Calculated properties

Calculations on orthorhombic Sn2CeLi [No. 63] with PBEsol yield a net magnetic moment μ of 0.24 μB/atom.
Calculations on the (10-10) surface of trigonal Ni3Sr2 [No. 164] (film thickness 3.5 Å) with HSE03 yield a net magnetic moment μ of 0.54 μB/atom.
With PBEsol, we obtain for the (101) surface of NiAu [P4/nmm] (10.4 Å film) a net magnetic moment μ of 0.28 μB/atom.
Calculations on orthorhombic Cu2Ni5Ru [No. 71] with PBEsol yield a net magnetic moment μ of 0.20 μB/atom.
With PBEsol, we obtain for a (010) thin film of NiPt5 (approx. thickness 12 Å, Pd instead of the outermost Pt) (remark: doubtful) a net magnetic moment μ of 0.27 μB/atom.
With MGGAC, we obtain for monoclinic V2Al2O7 [No. 15] a net magnetic moment μ of 0.18 μB/atom.
Calculations on Cr4AgZnSe8 [F-43m] with HSE06 yield a net magnetic moment μ of 0.81 μB/atom.
With r2SCAN, we obtain for monoclinic Cu6Pt2Mn [No. 12] (remark: not the ground state) a net magnetic moment μ of 0.47 μB/atom.
With r2SCAN+D3(BJ), we obtain for the (100) surface of Cs2MoOBr5 [I4mm] (11.2 Å film) a net magnetic moment μ of 0.11 μB/atom.
With r2SCAN+D3(BJ), we obtain for a nanosheet of monoclinic Sn2V2S5Se3 [No. 8] (2 monolayers) a net magnetic moment μ of 0.17 μB/atom.
Experimentally, Co0.25Pt0.75 (Pm-3m) has a saturation moment per atom of 0.7 μB. Calculations on rhombohedral Pt3Co [No. 166] with HSE12s yield a net magnetic moment μ of 0.78 μB/atom.
Calculations on the (100) surface of tetragonal Pd2NpSi2 [No. 139] (film thickness 4.0 Å) with r2SCAN (remark: not the ground state) yield a net magnetic moment μ of 0.81 μB/atom.
Calculations on CrIrAl2 [Fm-3m] with BEEF-vdW yield a net magnetic moment μ of 0.70 μB/atom.
With PBEsol, we obtain for tetragonal Ni3Fe2Mn [No. 123] a net magnetic moment μ of 1.29 μB/atom.
With r2SCAN+D3(BJ), we obtain for H4MnSOCl2 [C2] a net magnetic moment μ of 0.56 μB/atom.
With r2SCAN+rVV10, we obtain for the (100) surface of MnAl3 [P42/mnm] (6.2 Å film) a net magnetic moment μ of 0.71 μB/atom.